{"compound": "Mn₃N", "space_group": "Amm2", "method": "r2SCAN", "V/N [Å^3/atom]": 12.0}
{"compound": "TlRb₂CsAt₄", "space_group": "R3̄m", "method": "r2SCAN+rVV10", "V/N [Å^3/atom]": 44.5}
{"compound": "Bi₂Au₈S", "space_group": "P2₁/m", "system": "non-spin-polarized", "method": "r2SCAN+rVV10", "V/N [Å^3/atom]": 20.2}
{"compound": "beta-tantalum oxide nitride", "space_group": "P2₁/c", "method": "r2SCANh", "V/N [Å^3/atom]": 10.6, "measured": "volume = 10.76 Å³/atom (diffraction)"}
{"compound": "C₈HS", "space_group": "P1", "method": "r2SCAN+rVV10", "V/N [Å^3/atom]": 10.8}
{"compound": "copper metastannate (CuSnO₃)", "space_group": "P1̄", "method": "r2SCAN+U", "V/N [Å^3/atom]": 11.6}
{"compound": "ZrAlScSe₅", "space_group": "Pm", "method": "r2SCAN+rVV10", "V/N [Å^3/atom]": 25.3}
{"compound": "GaInZn₃N₄", "space_group": "P6₃mc", "method": "r2SCAN", "V/N [Å^3/atom]": 12.5}